Simulation summary

compound; space group; system; functional; remark; result; experiment
Ta2FeZn3; #166; cell parameters taken from Zr2FeZn3; PBEsol+DMFT; -; "maximum dynamically screened moment of a d shell in the paramagnetic state 1.536 μ_B; largest instantaneous d-shell moment m_inst 2.204 μ_B; QP mass enhancement 2.335"; -
Mg4RhCu3; #123; -; r2SCAN+SOC; -; calculated band gap Eg 0.00 eV; -
NbIrSn; F-43m; -; HSE; -; mean atomic volume 19.6 Å³ per atom; -
BaAlGaB2O7; #146; ε = +2.4% along [11-20], all other strain components zero; HSE; -; calculated band gap Eg 6.01 eV; -
AlSnO3; #162; -; GGA-PBEsol; -; mean atomic volume 13.8 Å³ per atom; -
KCaBN2; #119; -; N12; -; electron effective mass 0.56 m₀; -
manganese germanium nitride; #194; -; GGA-PBEsol; -; magnetization M 0.58 μB/atom; -
La2CoNiO6; #148; -; GGA-PBEsol; -; magnetization M 0.21 μB/atom; -
Al3PSb2; #156; -; GW (G0W0@r2SCAN); -; calculated smallest direct gap 0.985 eV; -
CuInSe2; P-4m2; -; PET-OMAD-S (machine-learned potential); without LO-TO splitting; highest-frequency Γ mode without LO–TO splitting 204 cm-1; CuInSe2 (I-42d): highest zone-centre phonon = 212 cm⁻¹ (unpolarised far-infrared reflectivity)
hexagonal-diamond germanium; -; +1.2% (11-20) biaxial strain; Tersoff (force field); without LO-TO splitting; highest-frequency Γ mode without LO–TO splitting 327 cm-1; unstrained Ge (4-layer polytype, P63/mmc): highest zone-centre phonon = 299 cm⁻¹ (powder, Raman)
barium orthothiosilicate; #40; cell parameters taken from Sr2SiS4; HSE; -; minimum optical phonon frequency ω_min at the Γ point (imaginary modes negative) 41.73 cm-1; -
YZn; #63; -; PET-OMat-S (machine-learned potential); without LO-TO splitting; highest-frequency Γ mode without LO–TO splitting 178 cm-1; -
Ni4MnCu3; #42; -; GGA-PBEsol; -; "density of states within about 0.4 eV of the Fermi energy 1.072 states/eV per atom; spin polarization P close to the Fermi level -16.34 %; GH 80.54 GPa; Hill-averaged Young's modulus 211.9 GPa; maximum phonon frequency at Γ (simulation cell) 290.4 cm-1; maximum local spin moment 3.237 μ_B"; -
CsK2Br3; #71; -; rSCAN; -; harmonic average of the effective mass of holes over crystal directions 1.492 m₀; -
ordered CdS0.75Se0.25; #156; -; r²SCAN; -; "theoretical density 4.946 g cm⁻³; mean nearest-neighbour (NN) spacing 2.558 Å; length of lattice vector a 4.203 Å; c 13.71 Å; avg. NN distance at the Cd site (4 neighbors) 2.574 Å"; -
SrAl2C2; P-3m1; -; GGA-PBEsol; -; θD^el 702.6 K; -
Si2CN4; #41; ε = +2.4% along [100], all other strain components zero; r2SCAN+rVV10; -; calculated band gap Eg 4.88 eV; -
Hf2ZrS3Te3; P3m1; -; vdW-DF3-opt2; -; density of states within about 0.2 eV of the Fermi energy 0.282 states/eV per atom; -
Sr3Ca3GeS8; #166; -; r²SCAN; -; ΔHf -1.98 eV/atom; -
WTeCl4; #2; -; rev-vdW-DF2; -; calculated band gap Eg 0.64 eV; -
Ba2RuInO6; #225; -; HSE; "not the ground state; without LO-TO splitting"; highest-frequency Γ mode without LO–TO splitting 785 cm-1; -
Ga2PN; #123; -; HISS; doubtful: the cell and its end members may not have kept one structure; mixing enthalpy with respect to Fm-3m GaN and Fm-3m GaP 519.8 meV atom⁻¹; -
low-pressure magnesium boronitride; -; -0.5% (11-20) biaxial strain; RS-DDH; -; calculated band gap Eg 3.18 eV; -